{"formula": "InGaSSe", "sg": "R3m", "xc": "rev-vdW-DF2", "remark": "doubtful: it includes the strain energy of another functional's geometry", "formation enthalpy [eV per atom]": -0.56}
{"formula": "Ta₂CrV₂N₅", "sg": "P3m1", "case": "C_N defect (site 4 of 5), 6.67% C substitution", "xc": "GGA-PBEsol", "lattice constant a [Å]": 2.818, "unit cell dimension c [Å]": 13.53, "average distance from the dopant site to its 6 nearest neighbors [Å]": 2.134, "lattice volume change on a per-atom basis [%]": 0.365}
{"formula": "Sr₂TiNbO₆", "sg": "P4/mmm", "case": "Hf_Ti defect, on 1 of 4 sublattice sites", "xc": "GGA-PBEsol", "electronic density of states near the Fermi level (within about 0.4 eV) [states/eV per atom]": 0.214}
{"formula": "SnGeSe₂", "sg": "Pmc2₁", "case": "freestanding sheet, 1 ML", "xc": "HSE06@PBE", "theoretical E_gap [eV]": 1.48}
{"formula": "IrRu", "sg": "C2/m", "xc": "GGA-PBEsol", "theoretical density [g/cm3]": 17.78, "average distance from each atom to its closest neighbor [Å]": 2.657, "lattice constant a [Å]": 9.797, "b-axis lattice constant [Å]": 2.708, "unit cell dimension c [Å]": 4.697, "interaxial angle β in the conventional cell [deg]": 118.4}
{"formula": "CdHg2STe2", "sg": "P3m1", "xc": "GGA-PBE", "formation enthalpy [eV per atom]": -0.29}
{"formula": "Li₂TaNbO₆", "sg": "R3", "case": "W_Nb defect, on 1 of 4 sublattice sites", "xc": "GGA-PBEsol", "remark": "doubtful", "net spin magnetization integrated over the cell [Bohr magnetons]": 0.332, "largest on-site spin moment [Bohr magnetons]": 0.164}
{"formula": "alpha-Ca", "xc": "PBE+D3(BJ)", "electronic density of states near the Fermi level (within about 0.4 eV) [states/eV per atom]": 1.173}
{"formula": "CaZn₂As₂ (11-20) surface", "sg": "P-3m1", "case": "8.4 Å slab", "xc": "PBE+D3", "remark": "doubtful: it includes the strain energy of another functional's geometry", "specific surface energy [J m-2]": 0.87}
{"formula": "In4Ga2P3Sb3", "sg": "Pmm2", "xc": "GGA-PBE", "theoretical occupied-unoccupied gap [eV]": 0.000}
{"formula": "MnGa4", "sg": "Im-3m", "experiment": "ordered moment = 0.8 μB (cubic PtHg4 type, for Mn, 1.5 K, neutron powder diffraction)", "xc": "GGA-PBEsol", "electronic density of states near the Fermi level (within about 0.4 eV) [states/eV per atom]": 0.378, "largest on-site spin moment [Bohr magnetons]": 1.045}
{"formula": "PdTe₂", "sg": "Pa-3", "experiment": "PdTe2 (P-3m1): volume = 23.90 Å³/atom (113 K, diffraction)", "xc": "GGA-PBE", "V/N [Å^3/atom]": 24.9}
{"formula": "Y2Sc3N5", "sg": "C2/m", "case": "(100) surface, 9.5 Å film", "xc": "LDA", "remark": "doubtful: it includes the strain energy of another functional's geometry", "specific surface energy [J m-2]": 3.23}
{"formula": "alpha-NaS", "sg": "P-62m", "experiment": "NaS (R-3m): volume = 26.23 Å³/atom (diffraction)", "xc": "GGA-PBE", "V/N [Å^3/atom]": 22.9}
{"formula": "HfMoN₂", "sg": "P-6m2", "xc": "SevenNet-l3i5 (machine-learned potential)", "C44 [GPa]": 123.4, "Poisson's ratio (Voigt–Reuss–Hill average)": 0.371, "longitudinal wave speed c_L in a polycrystal [km s⁻¹]": 6.746, "v_t (polycrystal) [km s⁻¹]": 3.059, "Θ_D (elastic) [K]": 461.1}
{"formula": "MgZn₃O₄", "sg": "Pm", "case": "neutral Liᵢ defect, cell size N_atoms = 32", "experiment": "Mg0.25Zn0.75O (alloy, wurtzite, P63mc): band gap = 3.8 eV (film, 300 K, optical absorption)", "xc": "SCAN", "theoretical max. energy gap near E_F [eV]": 1.662, "theoretical occupied-unoccupied gap [eV]": 0.000}